- tetragonal NaGaSi (#129): MACE-MPA-0 (machine-learned potential) lowest optical phonon frequency at Γ (imaginary shown as negative) 80.99 cm^-1
- rhombohedral barium hafnium sulfide (#148): TASK (remark: doubtful) hole eff. mass (directional harmonic avg.) 0.865 m_e
- Ca2MoO5 (I4mm): HSE06 ρ_calc 2.804 g/cc, average nearest-neighbour interatomic distance 1.934 Å, lattice constant a 5.866 Å, c-axis lattice parameter 8.813 Å, average Ca-site bond length (4 nearest neighbors) 2.258 Å
- trigonal CsGeO6Br (#149): HSE06 computed band gap E_g 3.72 eV
- monoclinic C4H12AgN2O6 (#15): rVV10 average Ag-site bond length (4 nearest neighbors) 2.271 Å
- orthorhombic CuAu5In2 (#25), biaxially strained by -1% in the (010) plane: PBEsol E_strain 1.040 meV atom⁻¹, ⟨σ_∥⟩ (tension positive) -0.852 GPa
- K2UO4 (I4/mmm), +1% biaxial strain in the (100) plane: HSE06 computed minimum direct band gap 4.086 eV
- orthorhombic iodine pentafluoride (#36): rev-vdW-DF2 mean atomic volume 16.7 Å^3/atom; vs experiment: IF5 (C2/c): volume 15.91 Å³/atom (diffraction)
- C8H18As2O4 (C2/m): r²SCAN+rVV10 computed minimum direct band gap 4.708 eV
- triclinic C18H10O4 (#2): HISS computed minimum direct band gap 2.421 eV
- monoclinic PtAuIn3 (#10): r²SCAN lattice constant a 5.751 Å, unit-cell edge length b 4.530 Å, c-axis lattice parameter 8.188 Å, ρ_calc 11.48 g/cc, average nearest-neighbour interatomic distance 2.760 Å, ∠(a, c) of the conventional cell 93.04 degrees
- orthorhombic lead diselenide (#60): r²SCAN mean atomic volume 31.2 Å^3/atom
- trigonal GaScN2 (#164): rev-vdW-DF2 average electron effective mass 0.23 m_e
- rhombohedral VMoF6 (#148): EV93 largest on-site spin moment 2.476 Bohr magnetons
- hexagonal GaNbCN (#187), lattice parameters set to ScNbCN values: rVV10 density of states within about 0.2 eV of the Fermi energy 0.582 states/eV per atom
- rhombohedral rubidium dibromoiodide (#166), -1.2% strain applied along the [0001] axis: GLLB-SC (remark: doubtful) hole eff. mass (directional harmonic avg.) 2.404 m_e